DFT results

| formula | space group | system | functional | remark | result | observed |
|---|---|---|---|---|---|---|
| TiKCs2F6 | Immm, no. 71 | - | DFT-HSE06 | - | calculated minimum direct band gap 3.26 eV | - |
| Ni2NbTiSi4 | P4mm, no. 99 | - | DFT-r2SCAN | - | Re(ε) at 633 nm 8.8; imaginary permittivity ε″ at 633 nm 20 | - |
| InPd5Ba12 | Immm, no. 71 | - | DFT-r2SCAN | - | saturation magnetization 0.024 T; P(E_F) 5 % | - |
| Ir9Sc2La | R-3m, no. 166 | 193Ir Mössbauer parameters | DFT-r2SCAN | - | site-averaged isomer shift δ_IS (rel. to Ir metal) 0.94 mm/s | - |
| CsNa2Cl3·2H2O | C2/c, no. 15 | - | DFT-r2SCAN | - | density of states effective mass for electrons 0.43 m₀; effective DOS N_c (T = 300 K) 7.1e+18 per cm³; energy separation between the two lowest conduction bands 1.71 eV; hole mass 3.1 m₀; density of states effective mass of holes 11 m₀; VB effective density of states at 300 K 8.6e+20 per cm³ | - |
| In2MgTe4 | I-42m, no. 121 | - | r2SCAN+rVV10 shifted to the HSE06 gap | - | calculated excess of the optical onset over the energy gap 0.08 eV; direct-transition absorption onset at α = 10 × 10⁴ cm⁻¹ 2.51 eV; direct contribution to the absorption coefficient at 589 nm 4.5 per μm; limiting efficiency of a 0.5-micrometre-thick solar cell based on the direct absorption spectrum 28.1 % | - |
| PtRh3Y2 | R-3m, no. 166 | - | DFT-r2SCAN | - | unscreened plasma frequency 3.63 eV; √⟨v_F²⟩ 3.72 ×10⁵ m/s; interconnect figure of merit ρλ 15.0 ×10⁻¹⁶ Ω m²; lowest plasma frequency ω_p 3.58 eV; maximum plasma energy ħω_p 3.73 eV; resistivity–mean free path product along the best axis 14.1 ×10⁻¹⁶ Ω m² | - |
| WNb6Ta5 | Immm, no. 71 | - | DFT-r2SCAN | - | N(E_F) 1.20 per eV per atom | - |
| Ni2In-type MnCoSi | P63/mmc | - | DFT-r2SCAN | - | unscreened free-electron (Drude) plasma energy 3.56 eV; lowest of the three principal unscreened plasma energies 1.42 eV; lowest plasmon energy ħω_pl 20.41 eV; Q_LSP (−ε′/ε″) at 633 nm 0.12; total solar absorptance of an opaque surface 42 %; T_lum (film thickness 10 nm) 23 % | - |
| In3Bi2O8 | C2/m, no. 12 | - | DFT-r2SCAN | - | average Bader charge of Bi 2.07 e; average Bader charge of In 1.94 e; average Bader charge of O -1.24 e | - |
| Mn4YSi2 | Cmmm, no. 65 | - | DFT-r2SCAN | metallic, and in good metals electrons carry most of the heat | B/G 1.20; speed of longitudinal sound waves 6.05 km s⁻¹; transverse sound velocity 3.80 km s⁻¹; v_m 4.18 km s⁻¹; θ_D 499 K; κ_ph,min 1.2 W/mK | - |
| C34H44 | P-1, no. 2 | - | r2SCAN+rVV10 | - | V/N 8.1 Å³/atom | volume 8.63 Å³/atom (223 K, diffraction) |